First-principles data

fcc palladium monohydride
functional: DFT-r2SCAN
enthalpy of formation: -0.06 eV per atom

lithia [Fm-3m, cubic]
functional: vdW-DF2
cell parameter a: 4.645 Å
measured: a = 4.62 Å (fluorite, X-ray diffraction)

312 MAX phase Ti3GeC2
functional: revTPSS
magnetic moment: 0.00 μB/atom

calcium tantalum oxynitride [Pmc21, orthorhombic], at the r2SCAN geometry
functional: DD-RSH-CAM with spin-orbit coupling
theoretical electronic band gap: 3.08 eV
measured: CaTaO2N (perovskite, Pnma): optical gap 2.4 eV (powder, from absorption onset wavelength, diffuse reflectance)

NaInSe2 [R-3m, rhombohedral]
functional: rev-vdW-DF2
volume per atom: 24.3 Å³/atom
measured: volume 23.79 Å³/atom (diffraction)

Li2EuGeS4 [I-42m, tetragonal]
functional: rev-vdW-DF2
Eu spin moment: 6.79 μB

C1b MnNiSb
functional: AM05
longitudinal velocity of sound: 5.04 km/s
transverse speed of sound: 2.65 km/s
ΘD: 347 K
measured: Debye temperature 312 K (bulk, from wave vector dependent scattering, inelastic neutron scattering)

inverse spinel ferrous orthotitanate [Imma, orthorhombic]
functional: RPBE
enthalpy of formation: -1.69 eV per atom
measured: Fe2TiO4 (alloy, Fd-3m): formation enthalpy -1491 kJ/mol, or -2.207 eV/atom (298.15 K, assessed from experimental phase-equilibrium data)

rutile manganese difluoride [P42/mnm, tetragonal]
functional: r²SCAN+rVV10
atomization energy per atom: 4.65 eV per atom
measured: cohesive energy 4.44 eV per atom (heats of formation)

ilmenite nickel titanium oxide [R-3, rhombohedral]
functional: DFT-PBEsol
remark: without LO-TO splitting
highest optical phonon frequency at Γ: 655 cm⁻¹
measured: highest zone-centre phonon 705 cm⁻¹ (powder, Raman spectroscopy)

calcium titanosilicate [C2/c, monoclinic]
functional: r²SCAN, Reuss's bound at 300 K
K0: 127 GPa
measured: bulk modulus 131.4 GPa (titanite A2/a, isothermal, high-pressure A2/a phase, fit to data above 3.6 GPa, K' fixed at 4, high-pressure X-ray diffraction)

B2 TiCo [Pm-3m, cubic]
functional: DFT-PBEsol
elastic constant C33: 254 GPa
elastic constant C44: 66.5 GPa
elastic constant C66: 66.5 GPa
measured: C44 68 GPa (rectangular parallelepiped resonance)

2H-molybdenum(IV) selenide [P63/mmc, hexagonal]
functional: r²SCAN+D4
enthalpy of formation: -0.76 eV per atom
measured: formation enthalpy -234.2 kJ/mol (powder, 298.15 K, fluorine-combustion calorimetry)

BaLa2In2S7 [Pbam, orthorhombic]
functional: DFT-r2SCAN
volume per atom: 25.0 Å³/atom

K2CuIn3Se6 [C2/c]
functional: DFT (LDA)
enthalpy of formation: -0.73 eV per atom

LiTi2O4 spinel
functional: vdW-DF3-opt2
enthalpy of formation: -3.06 eV per atom